Computed values

* monoclinic Al(SO4)(OH) [C2/c]: DFT-HSE06 calculated band gap Eg 8.11 eV
* Zr3TaN2 [Cmcm]: DFT-HSE06 calculated band gap Eg 0.00 eV
* Ruddlesden-Popper Ba2ZrO4: DD-r2SCANH with spin-orbit coupling calculated band gap Eg 5.65 eV
* orthorhombic BaIn2Te4 [Cccm]: r2SCAN+rVV10 calculated band gap Eg 1.23 eV
* orthorhombic LiCaSb [Pnma]: DFT-HSE06 calculated band gap Eg 1.22 eV
* Lu2Mn2Si2C [C2/m]: DFT-r2SCAN calculated band gap Eg 0.00 eV
* monoclinic LaGeSe3 [P2_1/c]: DFT-HSE06 calculated band gap Eg 2.25 eV
* palmierite-type Ba3V2O8: HSE06 with spin-orbit coupling calculated band gap Eg 5.37 eV [experiment: band gap = 3.57 eV (powder, UV-vis diffuse reflectance)]